DFT results

DFT-PBE run on Sn2ScTaO6 in P4/mmm finished: calculated smallest valence-to-conduction band gap at the same k-point = 1.601 eV
RPBE run on K1 La1 O6 Ti1 Zr1 in F-43m finished: calculated smallest valence-to-conduction band gap at the same k-point = 2.329 eV
SevenNet-l3i5 (machine-learned potential) run on Ga2 Ni1 S2 Se2 in C2 finished: lowest optical phonon frequency at Γ (imaginary shown as negative) = 65.81 1/cm
DFT-PBE run on CoAg in R-3m, at 6 GPa finished: total DOS at the Fermi energy = 0.989 states/eV per atom, Fermi velocity averaged over the Fermi surface = 3.601 10⁵ m/s, DOS spin polarization near EF = -71.54 %, highest spin magnetic moment among all atomic sites = 1.776 Bohr magnetons
PBE0@PBE run on Bi2 Ca1 O4 in R3m finished: calculated energy gap = 3.12 eV
SevenNet-l3i5 (machine-learned potential) run on C1 Si2 Sn3 in I-4m2 finished: atomic volume = 23.4 Å3/atom
DFT-PBEsol run on wurtzite BP in P63mc finished: atomic volume = 11.6 Å3/atom [measured: BP (F-43m): volume 11.77 Å³/atom (diffraction)]
DFT-PBEsol run on As1 In3 P2 in P3m1, -1% biaxial strain in the (0001) plane finished: strain energy per atom = 2.223 meV/atom, mean in-plane normal stress in the tension-positive convention = -1.353 GPa
MACE-MPA-0 (machine-learned potential) run on Li2 O6 Sb1 Ta1 in R3, at 6 GPa finished: atomic volume = 10.4 Å3/atom
DFT-PBEsol run on GeSe2, sheet finished: workfunction = 5.54 eV
DFT-PBEsol run on rock-salt ZrN in Fm-3m finished: bulk elastic modulus = 270 GPa [measured: bulk modulus 248 GPa]
AM05 run on Ti2SiO6 in C2, -1% uniaxial strain along [001] (remark: doubtful) finished: electron band mass = 1.49 m₀
DFT-PBE run on WMo3N4 in Fmm2 finished: E_form = -0.34 eV atom⁻¹
PET-OMat-S (machine-learned potential) run on O4 Ti1 Zr1 in R-3m, at 5 GPa finished: atomic volume = 10.1 Å3/atom
PET-OMAD-S (machine-learned potential) run on Br2 Cd1 Cs1 I1 in P4/mmm finished: bulk elastic modulus = 27 GPa
DFT-PBEsol run on As1 Hg1 Se2 in R-3m finished: E_form = -0.07 eV atom⁻¹
DFT-r2SCAN run on Al1 Co2 Ni2 Si7 in Fmm2 finished: calculated energy gap = 0.00 eV
DFT-PBEsol run on Re1 Se4 W1, 2D form, +2.4% biaxial strain in its plane finished: density of states within about 0.2 eV of the Fermi energy = 0.305 states/eV per atom, strain energy per atom = 16.54 meV/atom, mean in-plane stress (σxx + σyy)/2 (negative in compression) = 3.326 N/m
MACE-MPA-0 (machine-learned potential) run on TiPt2NiSi4 in Pm (remark: without LO-TO splitting) finished: highest Γ-point phonon frequency = 378 1/cm
optB88-vdW run on scheelite SrWO4 in I41/a, +1.2% uniaxial strain along [001] finished: hole effective mass mh* harmonically averaged over directions = 2.440 m₀
DFT-PBE run on Ca1 Cu2 O2 in I41/amd, +1.6% uniaxial strain along [110] (remark: doubtful) finished: σ_uniaxial (tensile > 0) = 0.920 GPa
DFT-PBE run on SrPbZr2O6 in Pmm2, -0.8% biaxial strain in the (010) plane finished: calculated smallest valence-to-conduction band gap at the same k-point = 3.400 eV
SevenNet-0 (machine-learned potential) run on Ba2OTe in R-3m, -0.75% biaxial strain in the (11-20) plane finished: strain energy per atom = 0.060 meV/atom, mean in-plane normal stress in the tension-positive convention = -0.070 GPa
MACE-MPA-0 (machine-learned potential) run on Ca4 O1 P1 Sb1 in I4mm finished: E_form = -1.69 eV atom⁻¹
PET-OMat-S+D3(BJ) (machine-learned potential) run on InGaAl2N4 in P3m1, +1% biaxial strain in the (0001) plane finished: strain energy per atom = 2.672 meV/atom, mean in-plane normal stress in the tension-positive convention = 3.514 GPa
DFT-PBEsol run on Hf2TaGeO8 in Pmm2, at 1.5 GPa finished: calculated energy gap = 0.00 eV
DFT-PBEsol run on Mo1 Ta1 W2 in P2/m, +1% uniaxial strain along [010] finished: atomic volume = 16.0 Å3/atom
PET-OMat-S (machine-learned potential) run on Ca1 O4 Pb1 V1 in I4mm finished: lowest optical phonon frequency at Γ (imaginary shown as negative) = 33.91 1/cm
rev-vdW-DF2 run on rock-salt PbSe in Fm-3m finished: atomic volume = 30.4 Å3/atom [measured: volume 28.67 Å³/atom (298 K, diffraction)]
PET-OMAD-S (machine-learned potential) run on Cd3 Se1 Te2 in Cm finished: atomic volume = 32.1 Å3/atom
DFT (LDA) run on 1T-Sc2CCl2 in P-3m1 (remark: doubtful: it includes the strain energy of another functional's geometry) finished: E_form = -1.72 eV atom⁻¹
PET-OMat-S (machine-learned potential) run on Al4PSb3 in Cmmm (remark: doubtful: it relaxed to a cell whose proportions differ from the given one's by over 8%) finished: atomic volume = 20.7 Å3/atom